SCAN run on rock-salt SrTe in Fm-3m finished: lattice parameter along the a axis = 6.671 Å [expt.: a = 6.66 Å (NaCl type, 298 K)]
revPBE+D3 run on Cr2O3 in R-3c, no. 167 finished: theoretical minimum direct energy gap = 1.68 eV [expt.: Cr2O3 (corundum, R-3c): smallest direct gap = 3.2 eV (film, 300 K, UV-Vis-IR absorption)]
DD-r²SCANH with spin-orbit coupling run on Ba4Cl2Ge3S9 in P6_3, no. 173, using the r2SCAN-rVV10 relaxed structure finished: theoretical minimum direct energy gap = 4.62 eV [expt.: band gap = 2.91 eV (hexagonal)]
BEEF-vdW run on spinel CdCr2O4 in Fd-3m finished: E_f = -1.79 eV per atom
r²SCAN+U, at 300 K with vibrations run on siderite (FeCO3) in R-3c finished: V/N = 9.9 Å³/atom [expt.: volume = 9.77 Å³/atom (diffraction)]
PBE+U run on half-Heusler NiSbTi finished: V/N = 17.6 Å³/atom [expt.: volume = 16.87 Å³/atom (diffraction)]
SCAN run on wurtzite CdS in P6_3mc, no. 186 finished: elastic stiffness constant C33 = 92.8 GPa, elastic stiffness constant C44 = 15.5 GPa, elastic stiffness constant C66 = 16.3 GPa [expt.: C33 = 91.83 GPa (wurtzite, single crystal, 300 K, adiabatic), C44 = 15.04 GPa (wurtzite), C66 = 16.3 GPa (300 K)]
BLYP run on A15 AuNb3 finished: E_f = -0.09 eV per atom
r2SCAN run on rocksalt MgS (remark: of the electrons alone, at long wavelengths) finished: RI = 2.21, double refraction = 0.000 [expt.: refractive index = 2.271 (at 589 nm, 298 K)]
revPBE run on marcasite FeTe2 finished: V/N = 21.7 Å³/atom [expt.: volume = 21.44 Å³/atom (diffraction)]
DD-r²SCANH with spin-orbit coupling run on BBi3O9Te in P6_3, no. 173, with r2SCAN cell and atomic positions finished: theoretical band gap Eg = 4.31 eV
PBEsol run on orthorhombic perovskite GaLaO3 finished: elastic stiffness constant C33 = 310 GPa, elastic stiffness constant C44 = 94.2 GPa, elastic stiffness constant C66 = 95.3 GPa
LAK run on Bi4GeTe7 in P-3m1, no. 164 finished: V/N = 37.3 Å³/atom
LAK run on fct FePt finished: lattice parameter along the a axis = 2.783 Å, c-axis lattice parameter = 3.765 Å [expt.: a = 2.722, c = 3.7 Å]
BEEF-vdW run on filled skutterudite Fe4P12Pr finished: V/N = 14.1 Å³/atom [expt.: volume = 14.03 Å³/atom (diffraction)]
PBE+D3 run on GdNi in Cmcm finished: V/N = 19.6 Å³/atom [expt.: volume = 20.66 Å³/atom (diffraction)]